Computed values

When Au3 Ni8 Pd1 (No. 187) is calculated with r²SCAN, the cell volume per atom is 13.1 Å^3/atom.
We ran GGA-PBEsol on C3 Ge4 Pb1 Ta6 (No. 160) and found that its cell volume per atom is 17.6 Å^3/atom.
We ran r²SCAN on NaAuS (P63/mmc) and found that its cell volume per atom is 20.9 Å^3/atom.
We ran rVV10 on Mo1 Nb1 Se2 Te2 (No. 156) and found that its cell volume per atom is 24.5 Å^3/atom.
When carbon disulfide (No. 62) is calculated with rVV10, the cell volume per atom is 25.0 Å^3/atom.
We ran GGA-PBEsol on F5 In1 Mg1 (No. 71) and found that its cell volume per atom is 13.8 Å^3/atom.
When unstrained GaN (P63mc) is measured, the volume is 11.52 Å³/atom (diffraction). We ran LDA on rock salt gallium nitride (No. 225) (under biaxial strain of -1.5% in the (110) plane) and found that its cell volume per atom is 9.0 Å^3/atom.
We ran OFR2 on indium monoselenide (No. 139) (under biaxial strain of +0.5% in the (001) plane) and found that its cell volume per atom is 24.6 Å^3/atom.
In the lab, NaO4I (I41/a) shows a volume of 14.18 Å³/atom (diffraction). When scheelite-type NaO₄I is calculated with GGA-PBEsol, the cell volume per atom is 13.9 Å^3/atom.
We ran r²SCAN on C1 Lu2 S1 (No. 166) and found that its cell volume per atom is 17.4 Å^3/atom.
When V5Ru3 (P4/mmm) (+1.5% biaxial strain in the (001) plane) is calculated with PET-OMat-S (machine-learned potential), the cell volume per atom is 13.7 Å^3/atom.
We ran SevenNet-0 (machine-learned potential) on Au3PO4 (I-42m) and found that its cell volume per atom is 15.6 Å^3/atom.
When Ni8 W1 (No. 139) is calculated with MACE-MPA-0 (machine-learned potential), the cell volume per atom is 11.4 Å^3/atom.
We ran AM05 on Cu2 Sb1 Zr1 (No. 194) and found that its cell volume per atom is 16.7 Å^3/atom.
When Bi1 In4 P2 Sb1 (No. 25) (uniaxial strain ∥ [100]: -1.5%) is calculated with SCAN, the cell volume per atom is 30.3 Å^3/atom.
We ran r²SCAN on Sn3Ge2SiN8 (R3m) and found that its cell volume per atom is 11.2 Å^3/atom.
We ran PET-MAD-S 1.6 (machine-learned potential) on Cd5 Hg2 Te7 (No. 160) (under biaxial strain of +1.5% in the (0001) plane) and found that its cell volume per atom is 35.9 Å^3/atom.
As measured, unstrained GaSe (P63mc) has a volume of 24.41 Å³/atom (diffraction). When delta-gallium selenide (uniaxial strain ∥ [11̄00]: -2.4%) is calculated with rev-vdW-DF2, the cell volume per atom is 24.6 Å^3/atom.
When C3 Zn2 Zr5 (No. 166) is calculated with PET-OMAD-S (machine-learned potential), the cell volume per atom is 15.8 Å^3/atom.
We ran LAK on Ge2 O8 Ta1 Y1 (No. 119) (uniaxial strain ∥ [001]: +1.5%) and found that its cell volume per atom is 12.2 Å^3/atom.
When InGa2BP4 (Imm2) is calculated with PET-OMAD-S (machine-learned potential), the cell volume per atom is 19.0 Å^3/atom.
When KCdCO₃H (No. 187) is calculated with PBEsol+D3(BJ), the cell volume per atom is 12.9 Å^3/atom.
When Al3 Ga3 Ir2 Rh4 (No. 47) (uniaxial strain ∥ [100]: +0.8%) is calculated with HSE12, the cell volume per atom is 13.3 Å^3/atom.
We ran SevenNet-0 (machine-learned potential) on Na3 Ni1 O2 (No. 136) and found that its cell volume per atom is 15.6 Å^3/atom.